DFT results

PdCd3 (Pm-3m) was studied in MACE-MPA-0 (machine-learned potential), where its volume equals 19.3 Å³/atom.

Nb was studied in PET-OMat-S (machine-learned potential), where its volume equals 18.3 Å³/atom. In experiments on Nb (Im-3m), the volume is 18.56 Å³/atom (diffraction).

Within PET-OMat-S (machine-learned potential), Ca3Ag2AuPSb2 (Pm, no. 6) is found to have a volume of 23.4 Å³/atom.

4H-ZnS (P63mc) was studied in GGA-PBE, where its volume equals 20.2 Å³/atom. In experiments on it, the volume is 19.81 Å³/atom (4-layer polytype, diffraction).

Within SevenNet-l3i5+D3(BJ) (machine-learned potential), AlB3P4 (P-43m) is found to have a volume of 12.6 Å³/atom.

Within SevenNet-0+D3(BJ) (machine-learned potential), SrPbHfTiO6 (I-4) is found to have a volume of 13.0 Å³/atom.

SnSi2Ge3C6 (Cm) was studied in GGA-PBEsol, where its volume equals 12.1 Å³/atom.

Within PET-OMat-S (machine-learned potential), In2GaN3 (P3m1) is found to have a volume of 14.7 Å³/atom.

Within GGA-PBE, Sn5Si4C3 (Cm, no. 8) is found to have a volume of 20.1 Å³/atom.

Within PBE+D3(BJ), ZnSe (zinc selenide) (P4/nmm, no. 129) is found to have a volume of 21.5 Å³/atom. Measurements on ZnSe (F-43m) find a volume of 22.76 Å³/atom (diffraction).

Within GGA-PBEsol, CuPt-ordered InAs0.5Sb0.5 is found to have a volume of 31.4 Å³/atom.

Within GGA-PBEsol, Pb2TeS (P4/mmm) is found to have a volume of 29.7 Å³/atom.

ordered Sn0.5Ge0.5 (P63mc, no. 186) was studied in LDA, where its volume equals 28.1 Å³/atom.

intermetallic ThRhAl (P-62m, no. 189) was studied in r²SCAN, where its volume equals 20.5 Å³/atom.

AgAu3As4O12 (C2, no. 5) was studied in GGA-PBE, where its volume equals 21.4 Å³/atom.

La2YS3 (lanthanum yttrium sulfide) (Immm, no. 71) was studied in PET-OMAD-S (machine-learned potential), where its volume equals 23.0 Å³/atom.

In2AlPAs2 (P3m1) was studied in GGA-PBE, where its volume equals 26.3 Å³/atom.

Within SevenNet-0 (machine-learned potential), TiRuGe2O8 (Imm2, no. 44) is found to have a volume of 10.3 Å³/atom.

Within rev-vdW-DF2, SnPtSe4 (C2/m) is found to have a volume of 23.9 Å³/atom.

ordered Cd0.5Zn0.5O (Pmc21, no. 26) was studied in GGA-PBE, where its volume equals 14.6 Å³/atom.

thiospinel Co3S4 was studied in GGA-PBEsol, where its volume equals 13.7 Å³/atom. Experiment gives it a volume of 14.91 Å³/atom (diffraction).

Y3ThN4 (yttrium thorium nitride) (Pm-3m, no. 221) was studied in PET-MAD-S 1.6 (machine-learned potential), where its volume equals 15.4 Å³/atom.

SrPd2As2 (strontium palladium arsenide) (I4/mmm, no. 139) was studied in r²SCAN, where its volume equals 19.9 Å³/atom.

cubic TiC was studied in GGA-PBEsol, where its volume equals 9.9 Å³/atom. Experiment gives TiC (Fm-3m) a volume of 10.13 Å³/atom (diffraction).

MgCo2O4 (magnesium cobalt oxide) (Cmcm, no. 63) was studied in PET-OMat-S (machine-learned potential), where its volume equals 8.8 Å³/atom.

Within GGA-PBEsol, WC-type TaC is found to have a volume of 11.3 Å³/atom. In experiments on TaC (Fm-3m), the volume is 11.04 Å³/atom (diffraction).

ordered Sn0.75Ge1.25SiC (Cm, no. 8) was studied in PET-OMat-S (machine-learned potential), where its volume equals 17.1 Å³/atom.

Ga4Al2As3P3 (P1, no. 1) was studied in MACE-MPA-0 (machine-learned potential), where its volume equals 22.2 Å³/atom.

ordered K0.5Na0.5AlTe2 (I422, no. 97) was studied in PET-OMAD-S+D3(BJ) (machine-learned potential), where its volume equals 27.4 Å³/atom.

NbMoIr2Si2 (niobium molybdenum iridium silicide) (Pmc21, no. 26) was studied in GGA-PBEsol, where its volume equals 14.3 Å³/atom.

Within AM05, Ti2SnO6 (titanium tin oxide) (C222, no. 21) is found to have a volume of 20.8 Å³/atom.

WSSe (Pm, no. 6) was studied in rev-vdW-DF2, where its volume equals 19.3 Å³/atom.